defect chalcopyrite CdGa2Te4 in I-4 | the study of doping limits (r2SCAN+rVV10, against HSE06's band edges) | p-type pinning level E_pin − E_VBM: 0.32 eV | EC − EF at the n-type doping limit: 0.63 eV | doping limit (lesser of n-type and p-type): 0.32 eV
Pd2Si in Fm-3m, neutral Pd vacancy, Pd-rich | r²SCAN | formation energy: 1.9 eV
Mn4Co5Ga in No. 123 | r²SCAN | E_f: -0.1 eV atom⁻¹
Y6Bi17TiO36(101) in No. 1 | r²SCAN | surface energy per unit area: 0.6 J m-2
UCu2Si2 in No. 139 | r²SCAN | net magnetization: 0.0 μ_B/atom [expt.: saturation moment per atom = 0.31 μB (single crystal, 4.2 K, magnetisation)]
V8N in No. 136 | r²SCAN | net magnetization: 0.0 μ_B/atom
CaZn2As2(11-20) in No. 164 | r²SCAN (remark: on (11−20), next to As, Ca and Zn) | energy barrier for dissociating gaseous H2 on the surface (r²SCAN): 0.611 eV | dissociation barrier of adsorbed H2 (r2SCAN): 0.74 eV | r2SCAN transition-state energy for H2 dissociation: 0.61 eV | r²SCAN co-adsorption energy of adjacent H2 fragments: -0.01 eV
V5Ru in No. 65 | r²SCAN | average volume per atom: 13 Å^3/atom